First-principles data

formula; space group; system; experiment; theory; calculated smallest direct gap [eV]
cubic potassium tantalate; -; -1.5% uniaxial strain along [001]; unstrained KTaO3 (Pm-3m): smallest direct gap = 4.35 eV (single crystal, spectroscopic ellipsometry); HSE06@PBE; 4.555
cubic cadmium telluride; -; +1.5% biaxial strain in the (001) plane, other dimensions held; unstrained CdTe (zinc blende, F-43m): band gap = 1.5 eV; GW (G0W0@PBE); 1.236
matlockite-type lanthanum oxychloride; -; -; -; HSE06@PBE; 6.335
GaAl2N3; P3m1; -; GaAl2N3 (alloy, P63mc): band gap = 4.87 eV (film, optical transmittance and reflectance); HSE06@PBE; 4.338
ordered Mg₀.₅Zn₀.₅Se; R3m; -; -; HSE06@PBE; 2.634
calcite-type scandium borate; -; at 1.5 GPa; -; HSE06 hybrid DFT; 6.414
brucite H₂MgO₂; P3̄m1; +2% biaxial strain in the (0001) plane; -; PBE+D3; 4.423
rhombohedral lanthanum aluminate; -; at 3 GPa; LaAlO3 (perovskite, R-3c) at ambient pressure: band gap = 5.6 eV; r2SCAN meta-GGA; 4.428
β-lithium nitride; P6₃/mmc; +3% uniaxial strain along [1-100]; -; GGA-PBEsol; 2.125
hexagonal La2O3; P-3m1; -3.6% uniaxial strain along [0001]; La2O3 (C-form, Ia-3): optical gap = 5.6 eV (film, onset of strong absorption, UV absorption edge); PBE0@PBE; 6.554
ZnGeN₂ (zinc germanium nitride); R3̄m; +1.2% biaxial strain in the (0001) plane; unstrained ZnGeN2 (beta-NaFeO2-type orthorhombic, Pna21): band gap = 3.4 eV (powder, UV-vis diffuse reflectance); HSE06@PBE; 2.036
InAlN2; P3m1; -0.8% biaxial strain in the (0001) plane; Al0.5In0.5N (alloy, wurtzite, P63mc): optical gap = 2.56 eV (film, sputtered on sapphire, degenerate n-type 10^20-10^21 cm-3, Burstein-Moss shifted); HSE06@PBE; 2.012
BaCl₂ (barium chloride); Fm3̄m; on the lattice of SrCl2; -; LDA (VWN); 5.387
rhombohedral Al4C3; R-3m; -; -; GW (G0W0@PBE); 2.831
AsBrSr₂; R3̄m; -; -; DFT-LDA; 1.173
antifluorite rubidium oxide; Fm3̄m; -; -; HSE06 hybrid DFT; 3.532